TaS$_2$ in #166 / LDA / volume per atom 18.5 Å^3/atom [observed: TaS2 (Fmm2): volume 35.06 Å³/atom (diffraction)]
AlLu$_3$ in #221, using the La$_3$Al cell parameters / HSE12s / density of electronic states g(E) within roughly 0.2 eV on either side of the Fermi level 0.838 states/eV per atom / average electron speed at the Fermi level 4.696 10⁵ m/s
SnCdCs$_2$Br$_6$ in #225 / WC / formation energy per atom -1.47 eV per atom
TiMnF$_6$ in #225, uniaxial strain ε = -2% along [111] / HSE06 / largest atomic spin magnetic moment 4.472 μB / elastic strain energy 0.818 meV per atom / uniaxial stress (+ tensile, − compressive) -0.811 GPa
SnAgBaNaS$_4$ in #82 / mTASK / harmonic mean of the directional hole effective masses 1.344 m0
Al$_3$ZnLa$_2$ in #166, using the Sc$_2$ZnAl$_3$ cell parameters / r2SCAN / calculated bandgap energy 0.00 eV
CdLiCsSe$_2$ in #119 / WC / harmonic mean of the directional hole effective masses 0.480 m0
ZrMo2N3 in R32 / optB88-vdW / density of electronic states g(E) within roughly 0.4 eV on either side of the Fermi level 0.496 states/eV per atom